DFT results

When Hf2SeTe3 (P3m1) (at 6 GPa) is calculated with PBE+D3(BJ), the density of states N(E) averaged over approximately E$_F$ ± 0.2 eV is 0.401 states/eV per atom.
We ran DFT-PBE on W2MoGeSi5 (Cm) (+1.5% biaxial strain in the (001) plane, other dimensions held) (remark: doubtful) and found that its density of states N(E) averaged over approximately E$_F$ ± 0.2 eV is 0.115 states/eV per atom.
When AuGa2 (Fm-3m) is calculated with DFT-PBEsol, the density of states N(E) averaged over approximately E$_F$ ± 0.2 eV is 0.307 states/eV per atom, the Fermi velocity averaged over the Fermi surface is 11.19 10⁵ m/s and the melting temperature T$_m$ is 693.1 K. When AuGa2 (Fm-3m) is measured, the melting point is 764 K.
We ran DFT (r2SCAN) on orthorhombic Pt$_2$NiGe$_2$ (Amm2) (uniaxial strain ε = -0.5% along [100]) and found that its density of states N(E) averaged over approximately E$_F$ ± 0.2 eV is 0.414 states/eV per atom.